Mn3NbTi2 (#123) (uniaxial ε_[001] = -2.25%, ε⊥ = 0) was studied in LDA, where its calculated Eg equals 0.00 eV.

Ta2GaSe2 (R-3m) (-0.75% biaxial strain in the (0001) plane) was studied in LDA, where its calculated Eg equals 0.00 eV.

2H-AgAlO2 (applied [0001]–[11-20] shear of +2.25%) was studied in AM05, where its calculated Eg equals 1.53 eV. When AgAlO2 (Pna21) is measured, the optical gap is 2.8 eV (give or take 0.1, at an unstated temperature, by diffuse reflectance, on a powder).

Pb8SSe7 (P-6m2) was studied in vdW-DF, where its calculated Eg equals 1.29 eV.

Within WC, WTi2SiC4 (P3m1) is found to have a calculated Eg of 0.00 eV.

HfSn2S2Te2Se2 (C2/m) (on the lattice of TiSn2S2Te2Se2) was studied in HSE06+D3(BJ), where its calculated Eg equals 0.00 eV.

Within HSE06@PBE, La4SeS3O4 (Cm) (at 6 GPa) is found to have a calculated Eg of 2.14 eV.

CrCuS3Sr (#11) (up-down-up-down spin configuration) was studied in HSE06, where its calculated Eg equals 1.68 eV.

As2In3Sb (#71) (under biaxial strain of +2% in the (001) plane) was studied in HISS, where its calculated Eg equals 0.00 eV.

Ge2NbSi2W (#12) was studied in SCAN, where its calculated Eg equals 0.00 eV.

BaF6NaV (#149) (under biaxial strain of +0.5% in the (0001) plane) was studied in HSE06, where its calculated Eg equals 3.73 eV.

beta-acetonitrile (C2H3N) (Cmc21) (at 4 GPa) was studied in HSE06+D3, where its calculated Eg equals 7.40 eV.

Within r2SCAN, ZrTi2PdSi4 (Pm) is found to have a calculated Eg of 0.00 eV.

GeO4Sc2 (#227) was studied in HSE06, where its calculated Eg equals 3.30 eV.

Within HSE06+D3, C28H12F4N4O2S2 (#2) (P = 4 GPa) is found to have a calculated Eg of 0.78 eV.

Pb4SSe2Te (#22) was studied in mBJ, where its calculated Eg equals 0.75 eV.

MnSnZn4 (#160) (fixed MnCu4Sn cell) was studied in r2SCAN, where its calculated Eg equals 0.00 eV.

Ag2CdGeS4 (Pmn21) was studied in TASK, where its calculated Eg equals 1.83 eV. In the lab, Ag2CdGeS4 (orthorhombic) shows a band gap of 2.32 eV.

Cu2LiP2Yb (#164) was studied in HSE06, where its calculated Eg equals 0.00 eV.

Within HSE06, wurtzite-stannite CdCu2GeS4 (#31) (under biaxial strain of +1% in the (010) plane) is found to have a calculated Eg of 1.73 eV. In the lab, unstrained CdCu2GeS4 (Pmn21) shows a band gap of 2.04 eV (powder, external quantum efficiency edge).

CoPdSi4 (#166) (fixed RuPdSi4 cell) was studied in HSE03, where its calculated Eg equals 0.00 eV.

Within rev-vdW-DF2, MoNbSe6W (#8) (P = 1 GPa) is found to have a calculated Eg of 0.00 eV.

OSiSr3 (#74) (under biaxial strain of -0.5% in the (100) plane) was studied in HSE06, where its calculated Eg equals 0.61 eV. Measurements on unstrained OSiSr3 (Pnma) find a band gap of 0.84 eV (powder, diffuse reflectance).

C18H19I2FeN6O3S2 (Cc) was studied in HSE06, where its calculated Eg equals 1.87 eV.

Within HSE06+D3(BJ), HfS2Se2Ti (#164) (remark: doubtful) is found to have a calculated Eg of 0.25 eV.

AuAgCl6 (P312) was studied in rMS-RPBEl, where its calculated Eg equals 0.47 eV.

Within HSE06, Cu2GeSb2Sr (#164) (under biaxial strain of +1% in the (0001) plane) is found to have a calculated Eg of 0.00 eV.

Within HSE06, Cd3S2Se (#160) is found to have a calculated Eg of 1.71 eV.

Within HSE06, Lu2S2Te (Immm) (on the lattice of In2S2Te) is found to have a calculated Eg of 1.87 eV.

Pt3ReS8 (#12) was studied in vdW-DF-C09, where its calculated Eg equals 0.00 eV.

Cs3K2AuBi2 (R-3m) was studied in r2SCAN, where its calculated Eg equals 0.90 eV.

InYZn (#189) was studied in PBEsol, where its calculated Eg equals 0.00 eV.